DFT results

Within r²SCAN, Ba2HfNbO6 (Fm-3m) (+3% biaxial strain in the (111) plane) is found to have a volume of 14.6 Å³/atom.
Within PET-OMat-S (machine-learned potential), CdHg3Se2Te2 (R3m) is found to have a shear modulus (Hill average) of 13.88 GPa, a Young's modulus (Hill average) of 36.95 GPa, an elastic constant C11 of 59.79 GPa, an elastic constant C12 of 27.34 GPa, an elastic constant C13 of 22.76 GPa and an elastic constant C33 of 63.21 GPa.
cubic O3Sc2 was studied in r²SCAN, where its density equals 3.816 g/cm³, its mean distance to the nearest neighbour equals 2.092 Å, its lattice constant a equals 9.866 Å and its mean distance from the Sc site to its 6 nearest neighbours equals 2.126 Å. In the lab, it shows a density of 3.88 g/cm³ and a = 9.843 Å (diffraction).
the barium gallium germanide Ba3Ga4Ge2 (C2/m) (+0.75% biaxial strain parallel to (001)) was studied in r²SCAN (remark: doubtful), where its shortest distance from Ba to its first shell of neighbours equals 3.533 Å and its longest distance from Ba to its first shell of neighbours equals 3.683 Å.
Within r²SCAN, intermetallic NbRu3 (I4/mmm) (uniaxial ε_[001] = -3.6%, ε_⊥ = 0) is found to have a density of states within about 0.2 eV of the Fermi level of 1.000 states/eV per atom, a mean Fermi velocity of 4.713 10⁵ m/s, an energy relative to the unstrained cell of 26.90 meV/atom and a uniaxial stress, positive in tension of -16.09 GPa.
intermetallic Ba2PbBi2 (Cmc2_1) was studied in HSE, where its energy of formation equals -0.82 eV/atom.
Within GGA-PBEsol, intermetallic NaLi2LaBi2 (P-3m1) (remark: doubtful: the gap is so narrow that the bands may be inverted) is found to have a hole mass (harmonic mean over directions) of 0.270 m_e.
Within r²SCAN, the barium strontium titanium oxide Ba3SrTi4O10 (I4/mmm) is found to have a density of states within about 0.4 eV of the Fermi level of 0.313 states/eV per atom, a spin polarisation near the Fermi level of 23.25 %, a shear modulus (Hill average) of 79.68 GPa, a Young's modulus (Hill average) of 190.5 GPa, an elastic constant C11 of 284.5 GPa and an elastic constant C12 of 70.27 GPa.